compound & space group & case & experimental value & method & remark & result \\
\hline
trigonal In$_{2}$SeS & P3m1 & - & - & LDA & - & formation energy -0.54 eV/atom \\
Mo3InSe3 & P63/m & - & a = 8.88, c = 4.49 Å & r2SCAN & - & cell parameter a 9.055 Å; lattice parameter c 4.494 Å \\
wurtzite AlN & P6$_{3}$mc & (11-20)-oriented surface, t$_{film}$ = 9.4 Å & bulk AlN (P63mc): band gap = 6.02 eV (298 K, direct) & HSE06@PBE & - & calculated lowest direct bandgap 4.226 eV \\
rhombohedral MoW$_{4}$ & R-3m & (0001)-oriented surface, t$_{film}$ = 4.6 Å & - & PBEsol & - & calculated band-gap energy 0.00 eV \\
rock-salt NaBr & - & (001)-oriented surface, t$_{film}$ = 6.0 Å & bulk NaBr (NaCl structure, Fm-3m): band gap = 7.5 eV (approximate value) & HSE06@PBE & - & calculated lowest direct bandgap 5.403 eV \\
LaSi2NbO8 & I-4m2 & Fe substituting for Si (site 1 of 2), 1 in 8 & - & PBEsol & - & cell parameter a 6.875 Å; lattice parameter c 6.029 Å; average distance from the impurity site to the 4 nearest atoms 1.727 Å; volumetric strain based on volume per atom 0.668 % \\
cubic AcH$_{2}$ & Fm-3m & (111)-oriented surface, t$_{film}$ = 13.5 Å & - & MACE-MPA-0 (machine-learned potential) & - & surface energy γ 0.55 J/m2 \\
cubic In & Im-3m & (001)-oriented surface, t$_{film}$ = 5.6 Å & In (tetragonal, In type, I4/mmm): work function = 4.08 eV & PBEsol & doubtful & electron work function 4.14 eV \\
rhombohedral Ge$_{2}$SnN$_{4}$ & R3m & - & - & PBEsol & - & compression modulus 205 GPa \\
rhombohedral Ni$_{2}$CoRuSi$_{8}$ & R-3m & - & - & PET-OMat-S (machine-learned potential) & - & volume per atom 13.6 A^3/atom \\
orthorhombic PtPdGe$_{2}$ & Pmn2$_{1}$ & (100)-oriented surface, t$_{film}$ = 5.5 Å & - & PBEsol & - & average distance from each atom to its closest neighbor 2.459 Å; film thickness (nucleus to nucleus) 3.585 Å; minimum nearest-neighbour distance 2.444 Å \\
SiO$_{2}$ & - & (100) surface slab, thickness ~13 Å, S replacing the outermost O atoms & - & HSE06@PBE & - & calculated band-gap energy 1.64 eV \\
monoclinic Mo$_{2}$S$_{3}$Se & Pm & 2D form, 1L & - & LDA & - & conduction band minimum below the vacuum level 4.26 eV \\
AlH3 & Pnnm & (010) surface, 3.7 Å film & - & HSE03 & - & conduction band minimum below the vacuum level 2.66 eV \\
L12 Ir$_{3}$Zr & Pm-3m & - & volume = 15.29 Å³/atom (diffraction) & PBE & - & volume per atom 15.7 A^3/atom \\
orthorhombic TaCrO$_{4}$ & Cmmm & (100)-oriented surface, t$_{film}$ = 9.7 Å & - & AM05 & - & electron work function 4.68 eV \\
monoclinic CrCl$_{3}$ & C2/m & 2D form, 2L & - & rev-vdW-DF2 & - & maximum atom-resolved spin moment 2.843 Bohr magnetons \\
C49 TiSi2 & Cmcm & (001) surface, 3.6 Å film & TiSi2 (Fddd): work function = 4.1 eV & r2SCAN & - & electron work function 4.32 eV \\
monoclinic CoZnCa$_{2}$Si$_{4}$O$_{12}$ & C2 & - & - & rVV10+U & - & maximum atom-resolved spin moment 2.754 Bohr magnetons \\
tetragonal BVS$_{4}$ & I-4 & - & - & HSE06 & - & calculated lowest direct bandgap 1.465 eV \\
monoclinic GeSi$_{2}$N$_{4}$ & P2$_{1}$/m & (010)-oriented surface, t$_{film}$ = 7.4 Å & - & HSE06@PBE & - & conduction band minimum below the vacuum level 4.31 eV \\
MnP-type PtGe & Pnma & (100)-oriented surface, t$_{film}$ = 5.8 Å & - & PET-OMat-S (machine-learned potential) & - & surface energy γ 1.10 J/m2 \\
Nb2Cd3Sb2P2 & Cmm2 & - & - & WC & doubtful: it includes the strain energy of another functional's geometry & formation energy 0.11 eV/atom \\
tetragonal In$_{2}$Sc$_{2}$YN$_{5}$ & I4mm & - & - & PET-OMat-S (machine-learned potential) & - & compression modulus 164 GPa \\
MgAgAs-type SnAuSc & - & Sb-for-Sn substitution, 1 out of 8 & - & r2SCAN & doubtful: it includes the strain energy of another functional's geometry & substitution energy E$_{sub}$ 0.42 eV \\
trigonal InAuTe$_{2}$ & P3m1 & - & - & LDA & doubtful: it includes the strain energy of another functional's geometry & formation energy 0.02 eV/atom \\
monoclinic BiSbSeTe$_{2}$ & P2/m & 2D form, 1L & - & HSE06 & - & ionization potential 5.47 eV \\
monoclinic GeSi$_{4}$C & Cm & (010)-oriented surface, t$_{film}$ = 5.4 Å & - & LDA & doubtful: it includes the strain energy of another functional's geometry & surface energy γ 1.41 J/m2 \\
tetragonal Ni$_{3}$Co$_{3}$FeMn & P4mm & - & - & PBE & - & density of states within about 0.4 eV of the Fermi energy 1.157 states/eV per atom; spin polarization near E$_{F}$ -4.51 %; maximum atom-resolved spin moment 2.679 Bohr magnetons \\
Ga2Al2P3N & Fmm2 & - & - & PBE & - & volume per atom 17.9 A^3/atom \\
fluorite-type CoSi$_{2}$ & Fm-3m & (111)-oriented surface, t$_{film}$ = 12.2 Å & - & PBEsol & - & density of states within about 0.2 eV of the Fermi energy 0.511 states/eV per atom \\
hexagonal MoNbSe$_{4}$ & P-6m2 & - & - & PBE+D3(BJ) & - & cell parameter a 3.349 Å; lattice parameter c 12.61 Å \\